First-principles data

We ran DFT (PBE) on Fe6Co2PtNi3 (space group No. 6) ((001)-plane biaxial strain: +1.2%) and found that its cell length a is 5.834 angstrom, its lattice parameter b is 3.616 angstrom, its lattice parameter c is 7.092 angstrom, its D_calc is 9.605 g/cm³, its mean distance to the closest neighbouring atom is 2.497 angstrom and its shortest Fe–X distance (X in the first shell) is 2.459 angstrom.

We ran DFT (PBEsol) on PbSrZrSnO6 (space group No. 123) and found that its cell length a is 4.112 angstrom, its lattice parameter c is 16.36 angstrom, its D_calc is 7.212 g/cm³ and its mean distance to the closest neighbouring atom is 2.211 angstrom.

We ran rVV10 on CuSnO2 (space group No. 129) and found that its cell length a is 3.869 angstrom, its lattice parameter c is 8.147 angstrom, its D_calc is 5.836 g/cm³ and its mean distance to the closest neighbouring atom is 2.049 angstrom.

We ran DFT (PBEsol) on Ti4NbN5 (space group No. 166) (+0.8% [0001] uniaxial strain) and found that its cell length a is 2.982 angstrom, its lattice parameter c is 37.27 angstrom, its D_calc is 6.152 g/cm³, its mean distance to the closest neighbouring atom is 2.112 angstrom, its shortest Nb–X distance (X in the first shell) is 2.194 angstrom and its maximum distance from Nb to its first-shell neighbors is 2.194 angstrom.

We ran DFT (PBEsol) on GaAlN2 (space group Pm) (+1.2% biaxial strain in the (010) plane) and found that its cell length a is 7.545 angstrom, its lattice parameter b is 3.124 angstrom, its lattice parameter c is 7.547 angstrom, its D_calc is 4.667 g/cm³, its mean distance to the closest neighbouring atom is 1.918 angstrom and its shortest Ga–X distance (X in the first shell) is 1.942 angstrom.

When Fe2Co3Ni3 (space group No. 99) is calculated with DFT (PBEsol), the cell length a is 3.487 angstrom, the lattice parameter c is 6.959 angstrom, the D_calc is 9.118 g/cm³, the mean distance to the closest neighbouring atom is 2.454 angstrom, the shortest Fe–X distance (X in the first shell) is 2.442 angstrom and the maximum distance from Fe to its first-shell neighbors is 2.484 angstrom.

We ran DFT (PBEsol) on CdCoO2 (space group No. 166) and found that its cell length a is 3.063 angstrom, its lattice parameter c is 16.14 angstrom, its D_calc is 7.726 g/cm³, its mean distance to the closest neighbouring atom is 2.173 angstrom, its shortest O–X distance (X in the first shell) is 2.119 angstrom and its maximum distance from O to its first-shell neighbors is 2.333 angstrom.

Experimentally, SrTe (Fm-3m) has a = 6.66 Å (cF8) and a density of 4.83 g/cm³ (rock-salt). When B1 strontium monotelluride is calculated with DFT (PBEsol), the cell length a is 6.600 angstrom, the D_calc is 4.972 g/cm³ and the mean distance to the closest neighbouring atom is 3.300 angstrom.

We ran DFT (PBEsol) on Sn3SiO8 (space group No. 148) and found that its cell length a is 6.910 angstrom, its lattice parameter c is 8.821 angstrom, its D_calc is 6.996 g/cm³ and its mean distance to the closest neighbouring atom is 1.904 angstrom.

When Ca2AlTaO6 (space group No. 87) is calculated with DFT-LDA, the cell length a is 5.302 angstrom, the lattice parameter c is 7.667 angstrom, the D_calc is 5.918 g/cm³, the mean distance to the closest neighbouring atom is 1.991 angstrom, the shortest O–X distance (X in the first shell) is 1.872 angstrom and the maximum distance from O to its first-shell neighbors is 1.965 angstrom.

We ran DFT (PBE) on InAl2GaO6 (space group No. 146) ((0001)-plane biaxial strain: +1%) and found that its cell length a is 5.120 angstrom, its lattice parameter c is 13.41 angstrom, its D_calc is 5.474 g/cm³, its mean distance to the closest neighbouring atom is 1.937 angstrom, its shortest O–X distance (X in the first shell) is 1.899 angstrom and its maximum distance from O to its first-shell neighbors is 2.106 angstrom.

We ran DFT (r2SCAN) on Cd4Te3S (space group No. 8) and found that its cell length a is 16.71 angstrom, its lattice parameter b is 4.522 angstrom, its lattice parameter c is 7.804 angstrom, its D_calc is 5.502 g/cm³, its mean distance to the closest neighbouring atom is 2.698 angstrom and its angle between the a and c axes of the conventional cell is 117.8 degrees.

Experimentally, In2O3 (R-3c) has a = 5.487, c = 14.51 Å (diffraction) and a density of 7.31 g/cm³ (corundum type, calculated from cell). We ran DFT (PBEsol) on corundum-type diindium trioxide and found that its cell length a is 5.501 angstrom, its lattice parameter c is 14.50 angstrom, its D_calc is 7.280 g/cm³ and its mean distance to the closest neighbouring atom is 2.125 angstrom.

We ran DFT (PBE) on Cd4Te3Se (space group No. 215) and found that its cell length a is 6.515 angstrom, its D_calc is 5.472 g/cm³ and its mean distance to the closest neighbouring atom is 2.774 angstrom.

In experiments on VF2 (P42/mnm), a = 4.804, c = 3.237 Å (rutile) and the density is 3.96 g/cm³ (293 K). We ran DFT (PBE) on rutile-type vanadium difluoride and found that its cell length a is 4.829 angstrom, its lattice parameter c is 3.286 angstrom, its D_calc is 3.854 g/cm³ and its mean distance to the closest neighbouring atom is 2.093 angstrom.

Experimentally, KHgSb (P63/mmc) has a = 4.78, c = 10.22 Å (powder diffraction). We ran DFT (PBE) on KHgSb (space group No. 194) and found that its cell length a is 4.899 angstrom, its D_calc is 5.495 g/cm³ and its mean distance to the closest neighbouring atom is 3.173 angstrom.

We ran PBE+D3(BJ) on CaCdBr4 (space group No. 10) (-3% [001] uniaxial strain) and found that its cell length a is 6.362 angstrom, its lattice parameter b is 4.134 angstrom, its lattice parameter c is 6.859 angstrom, its D_calc is 4.347 g/cm³, its mean distance to the closest neighbouring atom is 2.812 angstrom and its shortest Ca–X distance (X in the first shell) is 2.862 angstrom.

In the lab, unstrained La3AgGeS7 (hexagonal, P63) shows a = 10.36 Å and a density of 4.966 g/cm³ (X-ray density). When La3AgGeS7 (space group P63) (+1% biaxial strain in the (0001) plane) is calculated with DFT (r2SCAN), the cell length a is 10.59 angstrom, the lattice parameter c is 5.825 angstrom, the D_calc is 4.819 g/cm³, the mean distance to the closest neighbouring atom is 2.475 angstrom, the shortest Ag–X distance (X in the first shell) is 2.456 angstrom and the maximum distance from Ag to its first-shell neighbors is 2.456 angstrom.

When Mg2Cd4Se3Te3 (space group No. 156) (P = 1.5 GPa) is calculated with DFT (PBEsol), the cell length a is 4.383 angstrom, the lattice parameter c is 21.45 angstrom, the D_calc is 5.202 g/cm³, the mean distance to the closest neighbouring atom is 2.648 angstrom, the shortest Te–X distance (X in the first shell) is 2.717 angstrom and the maximum distance from Te to its first-shell neighbors is 2.795 angstrom.

When Sn2GeSiO8 (space group No. 82) ((110)-plane biaxial strain: +0.8%) is calculated with DFT (PBEsol), the cell length a is 4.758 angstrom, the lattice parameter c is 10.78 angstrom, the D_calc is 6.343 g/cm³, the mean distance to the closest neighbouring atom is 1.786 angstrom, the shortest Sn–X distance (X in the first shell) is 2.058 angstrom and the maximum distance from Sn to its first-shell neighbors is 2.284 angstrom.

When VCr2AlO6 (space group R3) (+1% biaxial strain in the (0001) plane) is calculated with DFT (PBE) (remark: not the ground state), the cell length a is 5.034 angstrom, the lattice parameter c is 13.44 angstrom, the D_calc is 4.692 g/cm³, the mean distance to the closest neighbouring atom is 1.951 angstrom, the shortest Cr–X distance (X in the first shell) is 1.984 angstrom and the maximum distance from Cr to its first-shell neighbors is 2.053 angstrom.

Experimentally, unstrained KIr4O8 (I4/m) has a = 10.049, c = 3.15 Å (110 K, diffraction). When KIr4O8 (space group I4/m) (+1% uniaxial strain along [001]) is calculated with DFT (PBE), the cell length a is 10.05 angstrom, the lattice parameter c is 3.245 angstrom, the D_calc is 9.487 g/cm³, the mean distance to the closest neighbouring atom is 2.078 angstrom, the shortest Ir–X distance (X in the first shell) is 1.971 angstrom and the maximum distance from Ir to its first-shell neighbors is 2.087 angstrom.

When RhNiAl2 (space group No. 123) (-1.2% [001] uniaxial strain) is calculated with DFT (PBE), the cell length a is 2.974 angstrom, the lattice parameter c is 5.800 angstrom, the D_calc is 6.979 g/cm³, the mean distance to the closest neighbouring atom is 2.537 angstrom, the shortest Rh–X distance (X in the first shell) is 2.589 angstrom and the maximum distance from Rh to its first-shell neighbors is 2.589 angstrom.

In experiments on Ag2In2GeS6 (Cc), a = 12.221 Å (single crystal, 293 K, single-crystal X-ray diffraction, on the paper's own axes) and the density is 4.653 g/cm³ (monoclinic, calculated from X-ray cell). When Ag2In2GeS6 (space group No. 9) is calculated with DFT (PBEsol), the cell length a is 12.19 angstrom, the lattice parameter b is 7.146 angstrom, the lattice parameter c is 12.14 angstrom, the D_calc is 4.747 g/cm³, the mean distance to the closest neighbouring atom is 2.367 angstrom and the angle between the a and c axes of the conventional cell is 109.9 degrees.